{"compound": "MgZnSi2O6", "space_group": "Cm", "method": "MACE-MPA-0 (machine-learned potential)", "Voigt–Reuss–Hill shear modulus [GPa]": 45.79, "polycrystalline Young's modulus (Hill) [GPa]": 124.8, "maximum zone-centre phonon frequency ω_max of the modelled cell [1/cm]": 889.8}
{"compound": "MgCd2SeTe2", "space_group": "P3m1", "system": "(11-20) facet, 6.7 Å film", "method": "LDA", "ionisation energy [eV]": 5.7}
{"compound": "P-gold(I) bromide", "system": "ultrathin sheet, 4 layers", "method": "rev-vdW-DF2", "ionisation energy [eV]": 5.5}
{"compound": "tungsten diphosphide (WP2)", "space_group": "C2/m", "system": "(100) facet, 3.7 Å film", "method": "PW91", "near-Fermi-level density of states (DOS, window half-width ≈ 0.2 eV) [states/eV per atom]": 0.565}
{"compound": "ordered W0.5Mo0.5S1.5Se0.5", "space_group": "Cm", "system": "ultrathin sheet, 1 layer", "method": "r2SCAN", "remark": "doubtful", "me* [m₀]": 0.46}
{"compound": "Zr2CN", "space_group": "P4/mmm", "system": "(110) facet, 13.8 Å film", "method": "r2SCAN+SOC", "remark": "doubtful: it includes the strain energy of another functional's geometry", "surface formation energy [J/m2]": 1.6}
{"compound": "lead selenide (PbSe)", "space_group": "Cmcm", "system": "ultrathin sheet, 3 layers", "method": "LDA (VWN)", "calculated electronic band gap [eV]": 0.9, "lab value": "bulk PbSe (Fm-3m): band gap 0.27 eV (powder, diffuse reflectance)"}
{"compound": "aluminum niobate (AlNbO4)", "space_group": "Cmmm", "system": "(010) facet, 12.9 Å film", "method": "LDA", "surface formation energy [J/m2]": 0.6}